Relaxed structures from a DFT study of interstitial Ru in TiO2 (I41/amd)

They can include metastable forms and reference structures, such as a clean host or a free molecule. Learned potentials proposed many of the starting structures, and made any amorphous part.

A periodic cell (O48RuTi24, charge +3, net moment 1 μB), relaxed in DD-RSH-CAM with forces of up to 0.15 eV/Å left:
73
Lattice="0 0 9.58 -7.5551 7.5551 0 -9.4438 -1.8888 4.79" pbc="T T T"
Ti -3.803 2.86 1.205
Ti -7.433 6.714 1.294
O -5.699 2.917 1.62
O -9.472 6.733 1.63
O -3.8 2.797 3.148
O -7.564 2.825 3.171
O -11.375 6.648 3.184
O -7.562 6.632 3.177
Ti -5.761 -0.926 3.645
Ti -9.431 2.816 3.581
Ti -5.675 2.828 3.591
Ti -9.488 6.642 3.662
O -9.457 0.945 4.03
O -5.719 0.945 4.023
O -1.9 0.948 4.026
O -13.209 4.724 4.026
O -9.447 4.728 4.023
O -5.64 4.729 4.022
O -9.385 -0.94 5.567
O -5.721 -0.945 5.562
O -13.206 2.832 5.55
O -9.46 2.836 5.558
O -5.641 2.839 5.561
O -9.467 6.611 5.562
Ti -13.22 4.722 5.932
Ti -9.427 4.697 5.923
Ti -5.599 4.711 5.94
Ti -9.45 0.972 6.016
Ti -5.686 0.956 5.992
Ti -1.929 0.969 6.004
O -11.346 0.924 6.409
O -7.56 0.988 6.436
O -3.796 0.959 6.413
O -15.098 4.676 6.407
O -11.353 4.707 6.407
O -7.539 4.691 6.4
O -5.624 4.741 7.947
O -5.662 0.867 7.964
O -9.459 0.971 7.965
O -1.912 0.986 7.955
O -9.443 4.606 7.955
O -13.26 4.774 7.967
Ti -11.482 4.627 8.29
Ti -7.406 4.615 8.278
Ti -11.353 0.924 8.358
Ti -7.557 0.923 8.38
Ti -3.8 0.993 8.368
Ti -15.139 4.728 8.442
O -7.598 -0.937 8.823
O -11.418 2.836 8.807
O -7.464 2.833 8.818
O -3.785 2.833 8.798
O -11.137 6.569 8.819
O -7.773 6.567 8.813
Ru -9.457 5.67 9.582
O -11.347 0.95 10.344
O -3.896 0.951 10.346
O -15.15 4.726 10.348
O -7.778 4.77 10.345
O -7.576 0.951 10.366
O -11.143 4.772 10.351
Ti -7.645 -0.94 10.779
Ti -11.313 2.787 10.78
Ti -7.561 2.791 10.797
Ti -11.51 6.724 10.887
O -5.736 -0.957 11.216
O -9.478 -0.917 11.214
O -9.448 2.799 11.209
O -13.191 2.897 11.187
O -11.326 2.812 12.74
O -7.612 -1.002 12.767
Ti -9.491 -0.892 13.173
Ti -13.159 2.835 13.175

A periodic cell (O48RuTi24, charge +2), relaxed in DD-RSH-CAM with forces of up to 0.16 eV/Å left:
73
Lattice="0 0 9.58 -7.5551 7.5551 0 -9.4438 -1.8888 4.79" pbc="T T T"
Ti -3.798 2.855 1.201
Ti -7.473 6.699 1.295
O -5.694 2.897 1.62
O -9.472 6.714 1.705
O -7.562 2.834 3.171
O -3.797 2.803 3.151
O -11.388 6.646 3.203
O -7.549 6.635 3.197
Ti -5.745 -0.932 3.637
Ti -9.439 2.821 3.583
Ti -5.675 2.83 3.593
Ti -9.481 6.635 3.65
O -9.451 0.939 4.03
O -5.72 0.947 4.025
O -1.9 0.952 4.032
O -13.222 4.72 4.027
O -9.451 4.727 4.006
O -5.642 4.728 4.02
O -9.414 -0.946 5.568
O -5.72 -0.943 5.564
O -13.222 2.828 5.552
O -9.46 2.832 5.553
O -5.639 2.838 5.559
O -9.463 6.612 5.577
Ti -13.23 4.72 5.944
Ti -9.431 4.705 5.934
Ti -5.616 4.717 5.949
Ti -9.453 0.969 6.006
Ti -5.684 0.956 5.991
Ti -1.922 0.965 6.001
O -11.346 0.936 6.41
O -7.563 0.982 6.433
O -3.798 0.95 6.413
O -15.108 4.687 6.413
O -11.367 4.705 6.387
O -7.527 4.693 6.38
O -1.91 0.99 7.95
O -9.441 4.626 7.878
O -5.636 4.734 7.945
O -5.665 0.886 7.965
O -9.458 0.96 7.964
O -13.251 4.764 7.963
Ti -11.445 4.643 8.286
Ti -7.449 4.63 8.281
Ti -11.351 0.928 8.368
Ti -7.562 0.928 8.383
Ti -3.798 0.969 8.37
Ti -15.13 4.728 8.429
O -7.583 -0.933 8.822
O -11.39 2.842 8.806
O -7.496 2.838 8.814
O -3.785 2.829 8.802
O -11.171 6.577 8.803
O -7.74 6.571 8.8
Ru -9.457 5.67 9.582
O -3.864 0.945 10.35
O -11.352 0.957 10.344
O -15.138 4.73 10.349
O -7.575 0.955 10.362
O -11.175 4.769 10.364
O -7.742 4.762 10.359
Ti -7.624 -0.936 10.78
Ti -11.32 2.809 10.781
Ti -7.563 2.812 10.795
Ti -11.468 6.706 10.886
O -5.724 -0.951 11.219
O -9.472 -0.921 11.21
O -9.45 2.795 11.214
O -13.196 2.891 11.192
O -11.332 2.816 12.745
O -7.607 -0.994 12.762
Ti -9.485 -0.913 13.172
Ti -13.18 2.829 13.174

A periodic cell (O48RuTi24, charge +1, net moment 1 μB), relaxed in DD-RSH-CAM:
73
Lattice="0 0 9.58 -7.5551 7.5551 0 -9.4438 -1.8888 4.79" pbc="T T T"
Ti -3.769 2.851 1.195
Ti -7.495 6.671 1.191
O -9.44 6.751 1.521
O -5.636 2.775 1.641
O -7.568 2.825 3.147
O -11.316 6.626 3.147
O -7.567 6.609 3.144
O -3.77 2.853 3.168
Ti -5.675 -0.935 3.595
Ti -9.446 2.822 3.597
Ti -5.659 2.83 3.593
Ti -9.45 6.637 3.612
O -9.459 0.945 4.002
O -5.662 0.946 4.017
O -1.869 0.95 4.005
O -13.209 4.726 4.022
O -9.427 4.726 3.984
O -5.681 4.72 4.017
O -9.388 -0.91 5.543
O -9.452 2.845 5.532
O -9.459 6.606 5.537
O -5.663 -0.936 5.553
O -13.25 2.838 5.559
O -5.681 2.834 5.558
Ti -9.432 0.947 5.987
Ti -5.671 0.949 5.984
Ti -1.903 0.948 5.992
Ti -13.233 4.737 5.97
Ti -9.44 4.719 5.986
Ti -5.674 4.711 5.981
O -11.33 0.938 6.408
O -3.785 0.94 6.413
O -7.556 0.964 6.409
O -11.335 4.731 6.426
O -7.567 4.726 6.431
O -15.078 4.8 6.424
O -5.67 0.942 7.949
O -1.895 0.926 7.946
O -9.443 0.956 7.946
O -13.225 4.701 7.967
O -9.447 4.714 7.958
O -5.668 4.73 7.958
Ti -11.375 4.719 8.341
Ti -11.334 0.944 8.366
Ti -7.554 0.937 8.374
Ti -3.784 0.952 8.369
Ti -15.121 4.719 8.39
Ti -7.553 4.723 8.371
O -7.572 -0.951 8.801
O -11.331 2.85 8.825
O -3.763 2.838 8.801
O -7.555 2.85 8.821
O -11.351 6.588 8.823
O -7.57 6.598 8.824
O -11.405 0.916 10.337
O -7.504 0.917 10.327
O -3.821 0.966 10.33
O -15.113 4.718 10.349
O -11.433 4.718 10.458
O -7.361 4.725 10.452
Ti -7.573 -0.954 10.768
Ti -11.401 2.768 10.777
Ti -7.49 2.772 10.775
Ru -9.398 4.708 10.817
Ti -11.406 6.685 10.771
O -9.445 2.665 11.101
O -9.452 -0.921 11.196
O -5.689 -0.908 11.214
O -13.254 2.789 11.208
O -7.562 -0.96 12.745
O -11.325 2.836 12.721
Ti -9.443 -0.932 13.16
Ti -13.237 2.831 13.177

A periodic cell (O48RuTi24), relaxed in DD-RSH-CAM:
73
Lattice="0 0 9.58 -7.5551 7.5551 0 -9.4438 -1.8888 4.79" pbc="T T T"
Ti -3.766 2.848 1.194
Ti -7.487 6.684 1.194
O -9.438 6.772 1.508
O -5.64 2.791 1.636
O -7.564 2.827 3.143
O -11.324 6.607 3.143
O -7.557 6.607 3.14
O -3.773 2.847 3.166
Ti -9.454 2.879 3.544
Ti -9.433 6.564 3.547
Ti -5.673 -0.945 3.593
Ti -5.66 2.831 3.593
O -5.66 0.946 4.017
O -1.869 0.937 3.987
O -9.464 0.955 3.984
O -13.204 4.729 4.026
O -5.683 4.719 4.025
O -9.426 4.722 4.068
O -9.377 -0.901 5.538
O -9.455 2.835 5.526
O -9.455 6.612 5.528
O -5.661 -0.937 5.556
O -13.239 2.841 5.566
O -5.689 2.83 5.556
Ti -5.667 0.945 5.985
Ti -1.901 0.917 5.964
Ti -9.432 0.978 5.965
Ti -13.196 4.735 6.003
Ti -9.448 4.725 5.984
Ti -5.7 4.71 6.004
O -11.329 0.929 6.402
O -3.786 0.937 6.411
O -7.553 0.968 6.41
O -11.335 4.734 6.439
O -7.559 4.731 6.442
O -15.07 4.792 6.429
O -5.668 0.94 7.949
O -1.896 0.926 7.941
O -9.441 0.96 7.942
O -9.446 4.704 7.902
O -13.214 4.705 7.979
O -5.677 4.738 7.981
Ti -11.328 0.91 8.368
Ti -7.556 0.939 8.373
Ti -3.775 0.951 8.371
Ti -15.08 4.713 8.388
Ti -11.291 4.706 8.417
Ti -7.603 4.735 8.422
O -7.567 -0.95 8.803
O -11.322 2.836 8.826
O -7.55 2.843 8.825
O -3.761 2.841 8.803
O -11.33 6.601 8.825
O -7.577 6.611 8.828
O -11.405 0.905 10.329
O -7.513 0.92 10.331
O -3.828 0.971 10.331
O -15.101 4.716 10.355
O -11.491 4.715 10.46
O -7.393 4.731 10.465
Ti -7.569 -0.956 10.769
Ti -11.407 2.764 10.774
Ti -7.501 2.779 10.773
Ru -9.442 4.723 10.776
Ti -11.392 6.67 10.772
O -9.452 2.676 11.083
O -9.451 -0.924 11.191
O -5.694 -0.896 11.216
O -13.265 2.77 11.218
O -7.563 -0.962 12.745
O -11.334 2.848 12.717
Ti -9.447 -0.908 13.158
Ti -13.257 2.84 13.179

A periodic cell (O48RuTi24, charge +5, net moment 1 μB), relaxed in DD-RSH-CAM with forces of up to 0.19 eV/Å left:
73
Lattice="0 0 9.58 -7.5551 7.5551 0 -9.4438 -1.8888 4.79" pbc="T T T"
Ru -3.885 2.855 1.306
Ti -7.584 6.596 1.273
O -5.766 2.809 1.741
O -9.484 6.693 1.691
O -3.71 2.812 3.117
O -11.362 6.606 3.22
O -7.6 6.587 3.219
O -7.576 2.835 3.265
Ti -5.652 -0.918 3.637
Ti -9.458 6.627 3.628
Ti -5.768 2.849 3.669
Ti -9.351 2.987 3.652
O -9.501 0.934 3.999
O -1.927 0.941 4.139
O -5.654 0.95 4.089
O -13.241 4.711 4.12
O -5.676 4.705 4.071
O -9.513 4.754 4.06
O -9.363 -0.952 5.587
O -5.712 -0.935 5.631
O -13.349 2.703 5.638
O -9.422 2.828 5.579
O -5.674 2.839 5.627
O -9.502 6.586 5.649
O -11.338 0.927 5.869
Ti -1.893 0.82 6.043
Ti -5.667 0.992 6.011
Ti -5.776 4.749 6.012
Ti -9.306 0.919 6.05
Ti -9.508 4.681 6.071
Ti -13.281 4.847 6.08
O -3.818 0.885 6.521
O -7.557 0.964 6.473
O -15.144 4.69 6.474
O -11.403 4.664 6.487
O -7.619 4.71 6.462
O -9.584 0.937 7.931
O -5.775 0.92 8.044
O -9.521 4.695 8.006
O -5.778 4.741 8.014
O -13.27 4.768 8.028
O -1.938 1.12 8.116
Ti -4.012 0.804 8.407
Ti -15.158 4.712 8.432
Ti -11.414 4.716 8.422
Ti -7.681 4.686 8.441
Ti -7.631 0.913 8.49
Ti -11.311 0.942 8.666
O -3.849 2.837 8.735
O -7.64 -0.946 8.863
O -11.414 2.842 8.93
O -7.646 2.816 8.877
O -11.365 6.604 8.883
O -7.64 6.576 8.854
O -7.662 0.931 10.402
O -3.891 1.026 10.387
O -15.162 4.717 10.392
O -7.616 4.717 10.402
O -11.343 0.948 10.47
O -11.365 4.753 10.451
Ti -7.576 -0.962 10.806
Ti -7.629 2.846 10.789
Ti -11.376 2.934 10.829
Ti -11.361 6.606 10.874
O -9.492 -1.024 11.304
O -5.699 -0.918 11.263
O -13.262 2.92 11.307
O -9.502 2.908 11.304
O -7.539 -0.985 12.808
O -11.379 2.635 12.906
Ti -9.296 -1.108 13.227
Ti -13.467 2.966 13.157
Ti -11.385 0.925 13.634

A periodic cell (O48RuTi24, charge +5, net moment 3 μB), relaxed in DD-RSH-CAM with forces of up to 0.27 eV/Å left:
73
Lattice="0 0 9.58 -7.5551 7.5551 0 -9.4438 -1.8888 4.79" pbc="T T T"
Ru -3.931 2.86 1.224
Ti -7.589 6.598 1.282
O -5.726 2.825 1.667
O -9.481 6.668 1.699
O -3.703 2.839 3.098
O -7.529 2.843 3.233
O -11.361 6.61 3.226
O -7.599 6.585 3.228
Ti -5.652 -0.901 3.644
Ti -9.456 6.625 3.631
Ti -5.701 2.859 3.693
Ti -9.307 2.992 3.659
O -9.496 0.937 4
O -1.921 0.932 4.146
O -5.64 0.962 4.085
O -9.495 4.748 4.059
O -5.669 4.713 4.075
O -13.247 4.752 4.095
O -9.395 -0.948 5.585
O -5.705 -0.93 5.627
O -13.36 2.826 5.634
O -9.408 2.82 5.575
O -5.665 2.838 5.61
O -9.504 6.575 5.654
O -11.403 0.947 5.816
Ti -1.901 0.812 6.043
Ti -5.654 0.961 6.016
Ti -5.76 4.751 6.024
Ti -9.307 0.916 6.066
Ti -9.504 4.678 6.078
Ti -13.282 4.804 6.092
O -3.821 0.881 6.535
O -7.563 0.952 6.471
O -15.155 4.728 6.485
O -11.394 4.668 6.489
O -7.609 4.704 6.466
O -9.611 0.93 7.92
O -9.51 4.687 8.007
O -5.769 4.739 8.024
O -13.27 4.751 8.028
O -5.775 0.92 8.051
O -1.948 1.123 8.109
Ti -4.01 0.757 8.441
Ti -15.16 4.717 8.435
Ti -11.409 4.693 8.417
Ti -7.674 4.687 8.437
Ti -7.634 0.907 8.49
Ti -11.355 0.938 8.661
O -3.857 2.839 8.809
O -7.639 -0.945 8.868
O -11.4 2.836 8.935
O -7.661 2.812 8.872
O -11.368 6.571 8.867
O -7.633 6.571 8.856
O -7.658 0.934 10.4
O -3.894 0.942 10.401
O -15.162 4.718 10.402
O -11.369 4.741 10.448
O -7.61 4.715 10.404
O -11.37 0.942 10.469
Ti -7.574 -0.965 10.816
Ti -7.68 2.85 10.779
Ti -11.402 2.942 10.832
Ti -11.364 6.608 10.89
O -9.499 -1.027 11.307
O -5.708 -0.931 11.269
O -13.263 2.913 11.324
O -9.498 2.899 11.306
O -7.549 -0.963 12.815
O -11.373 2.649 12.897
Ti -9.299 -1.119 13.226
Ti -13.463 3.014 13.207
Ti -11.359 0.939 13.585

A periodic cell (O48RuTi24, charge +6, net moment 2 μB), relaxed in HSE06 with forces of up to 0.44 eV/Å left:
73
Lattice="0 0 9.58 -7.5551 7.5551 0 -9.4438 -1.8888 4.79" pbc="T T T"
Ru -4.006 2.856 1.225
Ti -7.578 6.596 1.277
O -5.708 2.766 1.575
O -9.467 6.668 1.682
O -3.762 2.822 3.113
O -7.523 2.85 3.198
O -11.351 6.587 3.238
O -7.587 6.592 3.23
Ti -5.641 -0.904 3.628
Ti -9.443 6.627 3.631
Ti -9.301 2.983 3.689
Ti -5.712 2.859 3.766
O -9.486 0.929 4.002
O -1.924 0.932 4.121
O -5.638 0.953 4.086
O -13.237 4.729 4.121
O -9.492 4.742 4.051
O -5.66 4.721 4.07
O -9.366 -0.964 5.601
O -9.406 2.82 5.59
O -5.682 2.848 5.624
O -5.714 -0.921 5.655
O -13.288 2.721 5.701
O -9.5 6.582 5.658
O -11.396 0.921 5.871
Ti -1.88 0.819 6.034
Ti -5.657 0.968 6.032
Ti -5.796 4.796 6.027
Ti -9.313 0.9 6.082
Ti -9.521 4.684 6.078
Ti -13.274 4.868 6.095
O -3.819 0.884 6.517
O -7.559 0.953 6.47
O -15.13 4.663 6.461
O -11.394 4.661 6.475
O -7.613 4.721 6.454
O -9.608 0.926 7.936
O -9.518 4.702 8.016
O -5.769 4.737 8.035
O -13.264 4.793 8.044
O -5.769 0.935 8.065
O -1.943 1.118 8.116
Ti -3.992 0.774 8.408
Ti -15.15 4.724 8.428
Ti -11.407 4.704 8.419
Ti -7.678 4.683 8.439
Ti -7.639 0.907 8.488
Ti -11.37 0.933 8.638
O -7.712 2.811 8.845
O -3.885 2.852 8.793
O -7.652 6.568 8.846
O -7.646 -0.94 8.856
O -11.425 2.843 8.91
O -11.357 6.593 8.882
O -7.655 0.942 10.413
O -3.816 1.007 10.412
O -15.155 4.734 10.413
O -7.585 4.699 10.415
O -11.396 0.944 10.452
O -11.364 4.742 10.464
Ti -7.568 -0.944 10.814
Ti -7.779 2.847 10.754
Ti -11.419 2.919 10.812
Ti -11.337 6.58 10.892
O -9.49 -1.002 11.294
O -5.688 -0.882 11.256
O -13.27 2.934 11.302
O -9.53 2.883 11.288
O -7.534 -0.992 12.817
O -11.379 2.649 12.914
Ti -13.445 3.001 13.15
Ti -9.294 -1.12 13.228
Ti -11.361 0.932 13.628

A periodic cell (O48RuTi24, charge +6, net moment 2 μB), relaxed in DD-RSH-CAM with forces of up to 0.13 eV/Å left:
73
Lattice="0 0 9.58 -7.5551 7.5551 0 -9.4438 -1.8888 4.79" pbc="T T T"
Ru -3.94 2.758 1.258
Ti -7.591 6.588 1.274
O -5.714 2.792 1.632
O -9.476 6.652 1.692
O -3.714 2.775 3.119
O -7.527 2.852 3.212
O -11.357 6.593 3.227
O -7.59 6.596 3.215
Ti -5.651 -0.889 3.619
Ti -9.45 6.618 3.63
Ti -5.708 2.86 3.707
Ti -9.294 2.989 3.671
O -9.503 0.935 4.003
O -1.913 0.925 4.147
O -5.651 0.965 4.079
O -13.251 4.734 4.135
O -9.49 4.745 4.058
O -5.658 4.721 4.065
O -9.384 -0.953 5.592
O -5.702 -0.883 5.636
O -9.407 2.817 5.571
O -5.669 2.854 5.6
O -9.516 6.572 5.652
O -11.405 0.956 5.839
O -13.357 2.813 5.821
Ti -1.894 0.808 6.043
Ti -5.661 1.001 6.022
Ti -5.804 4.782 6.005
Ti -9.301 0.907 6.066
Ti -9.517 4.681 6.072
Ti -13.28 4.931 6.118
O -3.819 0.893 6.533
O -7.558 0.96 6.476
O -11.409 4.635 6.479
O -15.132 4.674 6.465
O -7.618 4.708 6.459
O -9.608 0.925 7.919
O -9.518 4.695 7.999
O -5.763 4.742 8.018
O -13.266 4.822 8.042
O -5.766 0.941 8.051
O -1.958 1.132 8.117
Ti -4 0.75 8.416
Ti -15.158 4.726 8.43
Ti -11.407 4.689 8.416
Ti -7.677 4.682 8.436
Ti -7.627 0.911 8.484
Ti -11.34 0.921 8.655
O -3.87 2.882 8.849
O -7.644 -0.939 8.866
O -11.418 2.826 8.921
O -7.68 2.81 8.861
O -11.359 6.577 8.87
O -7.64 6.568 8.853
O -7.657 0.935 10.404
O -3.876 0.936 10.414
O -15.18 4.724 10.396
O -11.353 4.728 10.439
O -7.603 4.705 10.397
O -11.365 0.942 10.468
Ti -7.583 -0.951 10.812
Ti -7.704 2.843 10.767
Ti -11.375 2.913 10.809
Ti -11.352 6.555 10.892
O -9.503 -1.022 11.312
O -5.703 -0.937 11.269
O -9.505 2.886 11.3
O -13.262 2.953 11.292
O -7.546 -0.973 12.811
O -11.387 2.649 12.899
Ti -13.448 3.032 13.103
Ti -9.294 -1.123 13.231
Ti -11.365 0.944 13.598
